compound	space group	case	theory	result	lab value
Th2Hg(101) surface	I4/mcm, No. 140	-	DFT (r2SCAN)	surface formation energy 1.1 J/m2	-
NaInO2	R-3m	-	HSE06+D3	calculated minimum vertical gap between the valence and conduction bands 3.90 eV; bandgap calculated with spin–orbit coupling (SOC) 3.80 eV; theoretical density 5.92 g cm⁻³; decomposition energy (negative if stable) -184 meV atom⁻¹	band gap 3.9 eV (powder)
Mg2SnSe4	Pnma, No. 62	-	r²SCAN+rVV10	average volume per atom 25 Å3/atom	-
scheelite erbium orthovanadate	-	-	DFT (r2SCAN)	average volume per atom 11 Å3/atom	ErVO4 (I41/amd): volume 13.17 Å³/atom (diffraction)
W3Al2GeSi3(201) surface	C2, No. 5	-	the study of adsorption in HSE06+D4 (starting from r²SCAN's structures)	HSE06+D4 adsorption energy of oxygen -1.29 eV	-
NiCuAl	Cmcm, No. 63	-	DFT (r2SCAN)	square root of the Fermi-surface average of v_F² 7.85 10⁵ m/s	-
BiIn26N27	F-43m, No. 216	-	r²SCANh	net spin moment 0.0 μB/atom	-
KLaPdO3	Immm, No. 71	neutral V(O)	DFT (r2SCAN)	change in total supercell magnetisation on introducing a vacancy 0.00 μ_B	-